DFT results

Crystal  Space group  Functional  Volume [Å³ per atom]  lab value
BeP2O6  P21/c  r2SCAN+rVV10  15.4  BeP2O6 (C2221): volume = 12.13 Å³/atom (diffraction)
PbTi4Cl4  P-3m1  optB86b-vdW  20.9  -